Calculated properties

DFT (LDA) run on Pd [Im-3m] finished: density of states within about 0.2 eV of the Fermi level = 1.194 states/eV per atom, mean Fermi velocity = 5.100 10⁵ m/s
DFT-r2SCAN run on Nb3S [Pm-3n] finished: formation energy = -0.2 eV per atom
TASK run on CsPo [Pbam], +1% (001) biaxial strain finished: hole mass (harmonic mean over directions) = 0.762 m_e
DFT-PBEsol run on SnSi4CGe4 [I-4m2] finished: volume = 20 Å³ per atom
DFT-PBEsol run on LaYCu2Ni2 [P-3m1] finished: density of states within about 0.2 eV of the Fermi level = 0.671 states/eV per atom
GFN1-xTB (tight binding) run on ZrW3S7Te [P3m1], at p = 4 GPa (remark: doubtful: the gap is so narrow that the bands may be crossed or inverted) finished: calculated smallest direct gap = 0.499 eV
rev-vdW-DF2 run on MoNbSe4 [P-3m1] finished: volume = 21 Å³ per atom
DFT-HSE06 run on Y2Sr2O5 [P4/mmm] (remark: doubtful: it includes the strain energy of another functional's geometry) finished: formation energy = -3.1 eV per atom
BLYP run on Mg5Na [P6/mmm] finished: density of states within about 0.2 eV of the Fermi level = 0.416 states/eV per atom, shear modulus (Hill average) = 15.65 GPa, Young's modulus (Hill average) = 38.58 GPa, elastic constant C11 = 41.29 GPa, elastic constant C12 = 12.68 GPa, elastic constant C13 = 13.40 GPa
PET-OMAD-S (machine-learned potential) run on AlZn7 [Fm-3m] finished: lowest optical phonon at the zone centre (negative if imaginary) = 75.90 cm⁻¹
HSE06+D3(BJ) run on ordered ScAl0.5In0.5S3 [Cm] (remark: doubtful: the cells may differ in a second way, such as a distortion that only some of them made, so their differences needn't come from the stated change) finished: calculated band gap = 2.1 eV
DFT-HSE06 run on Ta7Pd6 [R-3m], on the lattice of Ta7Ni6 finished: calculated band gap = 0.0 eV
MACE-MPA-0 (machine-learned potential) run on Sn2AgSb3 [Cm] finished: shear modulus (Hill average) = 6.49 GPa, Young's modulus (Hill average) = 18.36 GPa, Poisson's ratio (Hill average) = 0.415, longitudinal speed of sound in a polycrystal = 2.803 km/s, transverse speed of sound in a polycrystal = 1.071 km/s, elastic Debye temperature = 110.8 K
PBEsol+D3(BJ) run on NaH [Fm-3m] finished: calculated band gap = 3.7 eV
SevenNet-0 (machine-learned potential) run on tetragonal Heusler Rh2MnSb (remark: doubtful: it relaxed to a cell whose proportions differ from the given one's by over 8%) finished: shear modulus (Hill average) = 15.03 GPa, Young's modulus (Hill average) = 43.78 GPa, elastic constant C11 = 176.9 GPa, elastic constant C12 = 154.0 GPa, elastic constant C13 = 178.7 GPa, elastic constant C33 = 211.0 GPa
rMS-RPBEl run on BaZnPbGa2 [Imm2] finished: formation energy = -0.4 eV per atom
DFT-r2SCAN run on Mg3N2 [P-3m1], -3% biaxial strain in the (11-20) plane finished: volume = 11 Å³ per atom
DFT-PBEsol run on TiCu3 [Pm-3m] finished: volume = 13 Å³ per atom
r2SCAN+rVV10 run on C10O10Mn2 [C2/c] finished: volume = 14 Å³ per atom [experiment: volume 16.10 Å³/atom (diffraction)]
MS2 run on ordered Sn0.25Ge0.75Se0.75Te0.125S0.125 [Imm2] finished: calculated smallest direct gap = 0.463 eV
SevenNet-l3i5 (machine-learned potential) run on Ni7Si [Fm-3m], uniaxial strain ∥ [111]: +1.2% finished: energy relative to the unstrained cell = 1.290 meV/atom, uniaxial stress, positive in tension = 3.198 GPa
HISS run on Ga3Cu2NiZrSc2 [Cm] finished: calculated band gap = 0.0 eV
DFT-PBEsol run on Ir2CoFe13 [P4/mmm] finished: lattice constant a = 5.711 Å, lattice constant c = 5.678 Å, density = 10.48 g/cm³, mean distance to the nearest neighbour = 2.441 Å
DFT-PBEsol run on Al6AuCuLa6Si4 [P-62m] finished: calculated band gap = 0.0 eV
SCAN run on Hf4AlC2As [P-6m2] finished: reflectance at 589 nm = 45.29 %, refractive index at 589 nm = 3.047, extinction coefficient at 589 nm = 2.429, refractive index at 193 nm = 1.981, extinction coefficient at 193 nm = 1.927
r2SCAN+rVV10 run on SnC2O4 [C2/c], -1.5% (001) biaxial strain finished: calculated band gap = 2.7 eV
DFT-PBEsol run on Ru5Pt2Si2Ge2 [P3m1], at 20 GPa finished: density of states within about 0.4 eV of the Fermi level = 0.609 states/eV per atom
r2SCANh run on IrTiLiSi [F-43m] finished: calculated smallest direct gap = 2.527 eV
HSE06+D3(BJ) run on C8H18N2Te4 [C2/m], +1.5% (100) biaxial strain finished: calculated smallest direct gap = 1.767 eV, hole mass (harmonic mean over directions) = 1.046 m_e
optPBE-vdW run on C6H4BrNO [P21], at p = 1 GPa (remark: doubtful: it relaxed to a cell whose proportions differ from the given one's by over 8%) finished: volume = 11 Å³ per atom [experiment: C6H4BrNO (P21) at ambient pressure: volume 11.84 Å³/atom (100 K, diffraction)]
SevenNet-0 (machine-learned potential) run on Sr3Al2O6 [I4/mmm], +1.2% biaxial strain in the (100) plane finished: volume = 13 Å³ per atom
N12 run on Pb5Ge4Si7 [Pm], on the lattice of Sn5Ge4Si7 finished: density of states within about 0.4 eV of the Fermi level = 0.286 states/eV per atom